Computed values

Within HSE06, BiFeO3 (P4mm) (-1.2% uniaxial strain along [110]) is found to have a largest spin moment on one atom of 4.082 μB. Experiment gives unstrained BiFeO3 (rhombohedrally distorted perovskite, R3c) an ordered moment of 4.11 μB (single crystal, for Fe).

Within HSE12s, tetragonal FeCo2PtN (P4/mmm, no. 123) is found to have a largest spin moment on one atom of 3.402 μB.

KVF2Cl2 (P4/mmm) was studied in HSE06, where its largest spin moment on one atom equals 1.862 μB.

Within LDA, monoclinic FeOI (P2/c, no. 13) is found to have a largest spin moment on one atom of 3.131 μB.

tetragonal Y3Fe2B2N3 (I4/mmm, no. 139) (FM spin arrangement) was studied in HSE06, where its largest spin moment on one atom equals 2.080 μB.

antifluorite potassium hexachlororhenate (Fm-3m, no. 225) was studied in TASK (remark: not the ground state), where its largest spin moment on one atom equals 2.467 μB. Measurements on it find an ordered moment of 2.6 μB (for Re, 4.2 K).

Within PBEsol, NdSF (P4/nmm) is found to have a largest spin moment on one atom of 2.872 μB.

trigonal LaRuSbO6 (P312, no. 149) was studied in LDA, where its largest spin moment on one atom equals 1.405 μB.

MgMnF6 (P312) was studied in HSE06, where its largest spin moment on one atom equals 2.873 μB.

SrMnSb2 (P4/nmm) (+1.5% biaxial strain in the (001) plane) was studied in r2SCAN+SOC, where its largest spin moment on one atom equals 4.135 μB and its largest orbital moment on one atom, in size equals 0.025 μB. Experiment gives unstrained SrMnSb2 (orthorhombic Pnma) an ordered moment of 4 μB (single crystal, for Mn, 80 K, single-crystal neutron diffraction).

Within N12-SX, triclinic C12H12Br2Cl2CuN2 (P-1, no. 2) ((001) biaxial strain, ε∥ = +3%, ε⊥ = 0) is found to have a largest spin moment on one atom of 0.599 μB.

rutile manganese dioxide ((001) in-plane biaxial strain of +0.75%) was studied in TASK, where its largest spin moment on one atom equals 2.956 μB. In the lab, unstrained MnO2 (P42/mnm) shows an ordered moment of 2.34 μB (for Mn).

Within HSE06, cubic TiCo (Pm-3m, no. 221) (uniaxial strain ε = -2.4% along [111]) (remark: doubtful) is found to have a largest spin moment on one atom of 1.585 μB.

rhombohedral CaRhF6 (R-3m, no. 166) was studied in HSE06, where its largest spin moment on one atom equals 0.742 μB.

Within PBEsol+U+SOC, rhombohedral RbPrSe2 (R-3m, no. 166) (under an applied pressure of 0.5 GPa) is found to have a largest spin moment on one atom of 1.854 μB and a largest orbital moment on one atom, in size of 2.275 μB.

Within r²SCAN, trigonal CuAlF6 (P-3, no. 147) ((0001) in-plane biaxial strain of -0.8%) (remark: doubtful) is found to have a largest spin moment on one atom of 1.125 μB.

Within r²SCAN, hexagonal NaPuCO5 (P63/mmc, no. 194) is found to have a largest spin moment on one atom of 2.414 μB.

InGaCrAlO6 (R3) (spins 120° spiral) was studied in PBEsol+U, where its largest spin moment on one atom equals 2.892 μB and its energy relative to the parallel start equals 0.497 meV per Cr atom.

Mn3FeGe2F12 (C2) (on the lattice of Mn3FeSn2F12) was studied in SCAN+rVV10, where its largest spin moment on one atom equals 4.594 μB.

tetragonal Cs2NaVClF5 (I4mm, no. 107) (AFM, alternating (101) planes) was studied in MVS, where its largest spin moment on one atom equals 1.800 μB.

Within r2SCAN0, monoclinic Na2AlNiO4 (P2/m, no. 10) (remark: not the ground state) is found to have a largest spin moment on one atom of 1.037 μB.

trigonal ZnNi2Br6 (P-31m, no. 162) was studied in DD-r2SCANH, where its largest spin moment on one atom equals 1.625 μB.

tetragonal GdVO4 (gadolinium vanadate) (I41/amd, no. 141) (-2.4% uniaxial deformation along [001], cell otherwise fixed) was studied in MVS, where its largest spin moment on one atom equals 6.742 μB.

Within r2SCAN+rVV10, monoclinic LiFeI4 (P2/m, no. 10) (AFM, alternating (100) planes) (remark: doubtful: a label or description may not fit the structure that was computed) is found to have a largest spin moment on one atom of 3.782 μB and an energy relative to the ferromagnetic start of -18.82 meV per Fe atom.